According to r2SCAN+U, at 0 K, by one route, LiMnF3 [P3c1] has a spontaneous polarisation of 56.5 μC/cm². At the r2SCAN+U level, LaGdCuTiO₆ [Pc, monoclinic] shows a volume of 12.1 Å³/atom. According to r2SCAN+rVV10, Cu₃Au₃Ta₂Te₈ [R3m, rhombohedral] (temperature: 300) has a lattice thermal conductivity in its best direction at 300 K by the Boltzmann equation in r2SCAN of 2.02 W/(m K), a mean lattice thermal conductivity with one isotope of each element at 300 K by the Boltzmann equation in r2SCAN of 1.98 W/(m K), a share of the heat-carrying phonons' scattering that is by four-phonon collisions at 300 K by the Boltzmann equation in r2SCAN of 11.9 %, a free path beyond which half of the heat is carried at 300 K by the Boltzmann equation in r2SCAN of 119.4 nm, a lattice thermal conductivity along a at 300 K by the Boltzmann equation in r2SCAN of 1.95 W/(m K) and a lattice thermal conductivity along b at 300 K by the Boltzmann equation in r2SCAN of 1.95 W/(m K). At the DD-RSH-CAM with spin-orbit coupling level, CdSnTe2 [P3m1] shows a calculated excess of the least direct gap over the band gap by DD-RSH-CAM of 0.23 eV. Measurements on CaTiO3 (Pnma) find an electronic permittivity of 6 (300 K). According to r²SCAN, perovskite calcium titanium trioxide [Pnma, orthorhombic] has an electronic permittivity of 5.64, a lowest optical vibration at Γ of -28 cm⁻¹ and a highest vibration at Γ, with the longitudinal shift of 813 cm⁻¹. According to HSEsol, KNa₁₁Al₄F₂₄ [R3, rhombohedral] has a volume of 12.0 Å³/atom. At the r²SCAN level, K2ZnTe2 [Ibam] shows a formation energy of -1.05 eV/atom. Measurements on GeSe (Pnma) find a bulk modulus of 37.9 GPa. At the r2SCAN+rVV10 level, gamma-germanium(II) selenide shows a bulk modulus of 33 GPa.